Crystal, Symmetry, Case, Method, Remark, Result, observed
YZrB₄, "P6/mmm, No. 191", (112̄4) surface plane, r2SCAN meta-GGA, -, work function Φ 3.35 eV, -
In₂SnSe, "I4̄2d, No. 122", -, r2SCAN+rVV10, -, incompressibility 43 GPa, -
U₃Ir₃Sb₄, "I4̄3d, No. 220", -, r2SCAN meta-GGA, -, elongation of the equilibrium morphology 1; flatness of the crystal's equilibrium form 1; Wulff-shape surface energy Σγ_hkl A_hkl/ΣA_hkl 1.06 J/m²; formation energy ΔEf for a 5 nm crystallite -0.490 eV/atom; equilibrium crystal shape (ECS) sphericity Ψ 0.96; {100} Wulff area fraction 4 %, -
AgPb2Nb3O10, Imm2, -, r2SCAN meta-GGA, -, electron self-trapping energy 0.01 eV; self-trapped electron level depth 0.49 eV, -
Au, "P6₃/mmc, No. 194", -, "r2SCAN+rVV10, at 300 K with vibrations", -, vibrationally corrected r²SCAN volume at 300 K 19.25 Å³/atom, "Au (Fm-3m): volume 16.88 Å³/atom (293 K, diffraction)"
Gd₇Cu₁₆FeO₃₂, "P2, No. 3", -, r2SCAN+U, the magnetic order is undecided, total magnetic moment per atom 0.68 μB/atom, -
Nb₃Co₂NiSi₃, "Pnma, No. 62", (111) surface plane, r2SCAN meta-GGA, -, work function Φ 4.30 eV, -
BiNb₃O₁₀, "P1̄, No. 2", -, r2SCAN meta-GGA, -, mass density 6.20 g/cm³; energy relative to competing phases 89 meV atom⁻¹; E_coh per atom 5.91 eV/atom, -
In₂SeS₂, "I4₁md, No. 109", -, HSE06 hybrid DFT, -, calculated smallest direct gap 2.70 eV; calculated band gap in the presence of spin-orbit coupling 2.64 eV, -
Th2N3H2, R-3m, -, r2SCAN+D4, -, total magnetic moment per atom 0.00 μB/atom, -
Cd3Te2S, P3m1, (01-13) surface, r2SCAN meta-GGA, -, surface energy 0.31 J/m², -
PbHf2GeO8, I-42m, -, r2SCAN meta-GGA, -, incompressibility 193 GPa, -